Simulation summary

orthorhombic Pb2SnS3 (Immm, No. 71) (started as Immm) was studied in DFT-r2SCAN, where its volume equals 26.0 Å³/atom. Within WC, NaBaAgHfS4 (I-4) is found to have a volume of 25.0 Å³/atom. Within rev-vdW-DF2, MgRh2CoC (P4/mmm) is found to have a volume of 12.3 Å³/atom. K2HgTiSe4 (I-42m) was studied in DFT-r2SCAN, where its volume equals 27.8 Å³/atom. Within SevenNet-0 (machine-learned potential), tetragonal MoRh6Sn (P4/mmm, No. 123) (-2% biaxial strain in the (001) plane) is found to have a volume of 14.9 Å³/atom. tetragonal ScCr4C4 (I4/m, No. 87) (+1% uniaxial strain along [110]) was studied in DFT-PBEsol, where its volume equals 10.0 Å³/atom. monoclinic La3Ru2Ge3 (C2/m, No. 12) was studied in r2SCAN+D3(BJ), where its volume equals 23.1 Å³/atom. Within PET-OMat-S (machine-learned potential), tetragonal CrPtNi6 (P4/mmm, No. 123) is found to have a volume of 11.5 Å³/atom. Within PET-OMat-S (machine-learned potential), Lu4FeCd3 (P4/mmm) (remark: doubtful: it relaxed to a cell whose proportions differ from the given one's by over 8%) is found to have a volume of 23.0 Å³/atom. hexagonal SrAg3Al2 (P6/mmm, No. 191) (+3% uniaxial strain along [0001]) was studied in r2SCAN+rVV10, where its volume equals 20.6 Å³/atom. Within DFT-r2SCAN, orthorhombic HfZr6In (Amm2, No. 38) is found to have a volume of 22.9 Å³/atom. triclinic C3H5N9 (P-1, No. 2) (at 1.5 GPa) was studied in r2SCAN+D3(BJ)-ATM, where its volume equals 8.9 Å³/atom. In experiments on C3H5N9 (P-1) at ambient pressure, the volume is 9.92 Å³/atom (150 K, diffraction). ScRhCoSi2 (C2) (+1% uniaxial strain along [100]) was studied in DFT-PBEsol, where its volume equals 14.3 Å³/atom. Zn6S2Te3Se (P1) (at 4 GPa) was studied in Stillinger-Weber (force field), where its volume equals 23.6 Å³/atom. Within DFT-PBEsol, orthorhombic TiVCr2N4 (Pmmm, No. 47) (at 2 GPa) (remark: doubtful) is found to have a volume of 8.6 Å³/atom. Within DFT-PBEsol, monoclinic BaHfAsPO8 (Cm, No. 8) (+2.4% biaxial strain in the (100) plane) is found to have a volume of 15.7 Å³/atom. Within AM05, Heusler Co2MnGa (Fm-3m, No. 225) is found to have a volume of 11.1 Å³/atom. Within DFT-r2SCAN, trigonal Ni2Ag2In5Bi (P3m1, No. 156) (at 1 GPa) is found to have a volume of 20.9 Å³/atom. Within PET-OMAD-S (machine-learned potential), velikite (Cu2HgSnS4) (at 6 GPa) is found to have a volume of 19.4 Å³/atom. monoclinic ordered Hf0.5Zr0.5Mo2O8 (Pm, No. 6) was studied in DFT-r2SCAN, where its volume equals 18.0 Å³/atom. Within PET-MAD-S 1.6 (machine-learned potential), Sr4Zr3O10 (I4/mmm) (-1% uniaxial strain along [110]) is found to have a volume of 14.7 Å³/atom. tetragonal ordered PbSn0.5Si0.5P2 (I-4, No. 82) was studied in PET-OMat-S (machine-learned potential), where its volume equals 25.8 Å³/atom. Within SG4, tetragonal Ca2TlGaN2 (P4mm, No. 99) is found to have a volume of 17.1 Å³/atom. Zr6GaAl (P-6m2) was studied in DFT-PBEsol, where its volume equals 20.2 Å³/atom. Within PET-OMat-S (machine-learned potential), cubic Cr3Ir (Pm-3n, No. 223) (+3% biaxial strain in the (001) plane) is found to have a volume of 13.1 Å³/atom. Experimentally, unstrained Cr3Ir (Pm-3n) has a volume of 12.85 Å³/atom (diffraction). trigonal Ru2Co5Ni3 (P3m1, No. 156) was studied in DFT-PBEsol, where its volume equals 11.1 Å³/atom. Within PET-MAD-S 1.6 (machine-learned potential), trigonal RbLiSnF6 (P312, No. 149) is found to have a volume of 16.8 Å³/atom. Within DFT-PBEsol, monoclinic Lu2NbVO8 (C2, No. 5) (at 3 GPa) is found to have a volume of 11.3 Å³/atom. Within r2SCAN-L, hexagonal ordered Zr1.5Ti1.5Pb (P-6m2, No. 187) is found to have a volume of 20.9 Å³/atom. Within DFT-PBEsol, tetragonal Mn7Pd9 (I4/mmm, No. 139) (at 9 GPa) (remark: not the ground state) is found to have a volume of 13.7 Å³/atom. Heusler MnCo2Si (Fm-3m, No. 225) was studied in OFR2, where its volume equals 10.7 Å³/atom. Experimentally, it has a volume of 11.09 Å³/atom (diffraction). TaW2SiGe (Pmc21) was studied in PET-MAD-S 1.6 (machine-learned potential), where its volume equals 15.3 Å³/atom.